Simulation summary

1. AlGaBAs3 in #156, at 5 GPa: r2SCAN0 computed direct band gap 2.089 eV
2. Mo5Ta4 in #164: r2SCAN volumetric mass density 13.44 g/cm^3, average nearest-neighbour interatomic distance 2.730 Å, a 4.521 Å, length of lattice vector c 8.401 Å, mean first-shell distance at the Mo site 2.871 Å
3. Bi2RbCsS4 in #5: r2SCAN softest optical mode frequency at q = 0 (negative if unstable) 31.16 1/cm
4. Ba2SCl2 in #164: PET-OMat-S+D3(BJ) (machine-learned potential) bulk modulus 34 GPa
5. ScYLi2S4 in #10: PBEsol ΔEf -1.87 eV per atom
6. TiCdCu2S2Se2 in #42: PBEsol Voigt–Reuss–Hill shear modulus 16.45 GPa, polycrystalline Young's modulus (Hill) 46.01 GPa, polycrystalline Poisson's ratio ν (Hill average) 0.398, polycrystalline longitudinal sound velocity 4.394 km/s, polycrystalline shear wave velocity 1.808 km/s
7. AlGaIn2Sb3As in #1, (001) in-plane biaxial strain of -2%: r2SCAN computed energy gap 0.60 eV
8. CuSc4AlTe8 in P-42m: PBEsol (remark: without LO-TO splitting) ω_max(Γ) 300 1/cm
9. Cs2MgH4 in I4/mmm, -1.2% biaxial strain in the (100) plane: MACE-MPA-0 (machine-learned potential) total energy per atom referenced to zero strain 0.809 meV/atom, mean in-plane stress (negative in compression) -0.568 GPa
10. Cu2Ni3Co in #156: HSEsol net magnetization 0.72 μB/atom
11. 1T-PtSe2 in #164, +1.5% [11-20]/[0001] shear strain: rVV10 (remark: without LO-TO splitting) ω_max(Γ) 206 1/cm
12. AgRh2MgB in #123: LDA DOS near EF (about ±0.2 eV) 0.185 states/eV per atom
13. Na4Cl3Br in #221: r2SCAN mean atomic volume 23.2 Å³ per atom
14. TaTi2C3 in #164: HSE06 softest optical mode frequency at q = 0 (negative if unstable) 138.2 1/cm
15. hexagonal close-packed Ba: HSE06 mean atomic volume 68.1 Å³ per atom [experimental value: Ba (Im-3m): volume = 63.44 Å³/atom (300 K, diffraction)]
16. Sn3GeSi2 in #44: r2SCAN DOS near EF (about ±0.2 eV) 0.025 states/eV per atom